Computed values

* InCuHgSiS4 (space group I-4, tetragonal): r2SCAN average DOS within approximately ±0.2 eV of the Fermi level 0.478 states/eV per atom
* PdAuAgGa (space group I-4m2): r2SCAN average DOS within approximately ±0.2 eV of the Fermi level 0.388 states/eV per atom, mean Fermi speed 8.321 10⁵ m/s
* Au3Cu (space group I4/mmm, tetragonal): r2SCAN average DOS within approximately ±0.2 eV of the Fermi level 0.269 states/eV per atom, mean Fermi speed 11.88 10⁵ m/s
* V2Rh3Ir3 (space group P-6m2, hexagonal): LDA average DOS within approximately ±0.2 eV of the Fermi level 0.515 states/eV per atom
* ZrNi2Si2 (space group I4/mmm, tetragonal), biaxially strained by +2.4% in the (001) plane: HISS average DOS within approximately ±0.2 eV of the Fermi level 0.312 states/eV per atom, strain-induced change in total energy 10.49 meV/atom, mean in-plane normal stress in the tension-positive convention 5.181 GPa
* MnAu5 (space group Cmmm, orthorhombic): WC average DOS within approximately ±0.2 eV of the Fermi level 0.378 states/eV per atom, degree of spin polarisation around EF -25.70 %, max. atomic spin moment ms 4.160 μ_B
* ZnFe7N2 (space group I4/mmm, tetragonal): PBEsol average DOS within approximately ±0.2 eV of the Fermi level 0.920 states/eV per atom, degree of spin polarisation around EF -40.97 %, modulus of rigidity (Hill average) 68.85 GPa, VRH Young's modulus 184.3 GPa, C11 291.1 GPa, C12 156.5 GPa
* NbAsS (space group Immm): HSE06 average DOS within approximately ±0.2 eV of the Fermi level 0.635 states/eV per atom
* Y2AuAg3 (space group P4mm, tetragonal): r²SCAN+rVV10 average DOS within approximately ±0.2 eV of the Fermi level 0.364 states/eV per atom
* NiSi (space group Pmmn, orthorhombic): rev-vdW-DF2 average DOS within approximately ±0.2 eV of the Fermi level 0.287 states/eV per atom, mean Fermi speed 5.786 10⁵ m/s
* NiAs-type BeTe (space group P63/mmc): HSE12 average DOS within approximately ±0.2 eV of the Fermi level 0.076 states/eV per atom
* AgCu7 (space group P4/mmm): vdW-DF-cx average DOS within approximately ±0.2 eV of the Fermi level 0.288 states/eV per atom
* LaZnAl (space group Imm2, orthorhombic): TM average DOS within approximately ±0.2 eV of the Fermi level 0.541 states/eV per atom
* MgPd5 (space group P-62m, hexagonal), in the RuPd5 lattice: r2SCAN average DOS within approximately ±0.2 eV of the Fermi level 1.123 states/eV per atom
* Zr3Sn (space group Pm-3m, cubic): r2SCAN average DOS within approximately ±0.2 eV of the Fermi level 1.079 states/eV per atom, mean Fermi speed 3.083 10⁵ m/s
* ZnNiGaAl (space group P4mm, tetragonal): SCAN average DOS within approximately ±0.2 eV of the Fermi level 0.283 states/eV per atom, mean Fermi speed 7.736 10⁵ m/s
* ZrTaMo2Ge2 (space group P4mm, tetragonal): optB86b-vdW average DOS within approximately ±0.2 eV of the Fermi level 0.708 states/eV per atom
* TiNbZn2 (space group P4/mmm): PBEsol average DOS within approximately ±0.2 eV of the Fermi level 0.699 states/eV per atom, mean Fermi speed 3.918 10⁵ m/s, modulus of rigidity (Hill average) 62.48 GPa, VRH Young's modulus 163.5 GPa, C11 202.5 GPa, C12 106.6 GPa
* CuAg3 (space group Pm-3m, cubic): r2SCAN average DOS within approximately ±0.2 eV of the Fermi level 0.258 states/eV per atom, Drude ħω_p (rms average over x, y and z) 8.727 eV, orientation-averaged ρλ product 8.645 10⁻¹⁶ Ω m²
* Hf2AlSi2 (space group Immm, orthorhombic), biaxially strained by +1.6% in the (010) plane: r2SCAN average DOS within approximately ±0.2 eV of the Fermi level 0.403 states/eV per atom, strain-induced change in total energy 6.897 meV/atom, mean in-plane normal stress in the tension-positive convention 3.964 GPa
* HfSi (space group Cmcm): r2SCAN average DOS within approximately ±0.2 eV of the Fermi level 0.243 states/eV per atom, Drude ħω_p (rms average over x, y and z) 3.831 eV, orientation-averaged ρλ product 23.52 10⁻¹⁶ Ω m²
* L10 NbIr, uniaxial strain ε = -1% along [100]: LDA average DOS within approximately ±0.2 eV of the Fermi level 0.802 states/eV per atom, mean Fermi speed 6.350 10⁵ m/s, strain-induced change in total energy 1.871 meV/atom, uniaxial stress σ (positive in tension) -3.955 GPa
* Mn3Ga (space group Fm-3m, cubic): vdW-DF-cx (remark: not the ground state) average DOS within approximately ±0.2 eV of the Fermi level 1.072 states/eV per atom, mean Fermi speed 1.915 10⁵ m/s, degree of spin polarisation around EF 43.75 %, max. atomic spin moment ms 3.047 μ_B; vs expt.: Mn3Ga (I4/mmm): ordered moment 2 μB (powder, for Mn, neutron diffraction)
* SrAl (space group Pm-3m, cubic): PBEsol (remark: doubtful) average DOS within approximately ±0.2 eV of the Fermi level 0.622 states/eV per atom, mean Fermi speed 6.414 10⁵ m/s
* α-Sr2VO4 (space group I4/mmm): r2SCAN average DOS within approximately ±0.2 eV of the Fermi level 0.282 states/eV per atom, degree of spin polarisation around EF 96.90 %, max. atomic spin moment ms 0.857 μ_B
* V4ZnAlN2 (space group P-6m2, hexagonal): r²SCAN+D3(BJ)-ATM+SOC average DOS within approximately ±0.2 eV of the Fermi level 0.598 states/eV per atom
* Ti3Pt (space group Pm-3n): LDA average DOS within approximately ±0.2 eV of the Fermi level 1.185 states/eV per atom
* Co2AlGe2 (space group P-3m1, trigonal), biaxially strained by -1% in the (0001) plane: r2SCAN average DOS within approximately ±0.2 eV of the Fermi level 0.358 states/eV per atom, strain-induced change in total energy 2.077 meV/atom, mean in-plane normal stress in the tension-positive convention -2.559 GPa
* InSb (space group P4/nmm, tetragonal): rVV10 average DOS within approximately ±0.2 eV of the Fermi level 0.331 states/eV per atom
* Ti4O (space group Pm-3m, cubic): r²SCAN+rVV10 average DOS within approximately ±0.2 eV of the Fermi level 0.690 states/eV per atom
* Cu3PTe4 (space group P-43m): SG4 average DOS within approximately ±0.2 eV of the Fermi level 0.397 states/eV per atom
* VRuPtAu (space group Pmmm, orthorhombic): rev-vdW-DF2 average DOS within approximately ±0.2 eV of the Fermi level 1.011 states/eV per atom, mean Fermi speed 2.690 10⁵ m/s, degree of spin polarisation around EF 47.57 %, max. atomic spin moment ms 0.847 μ_B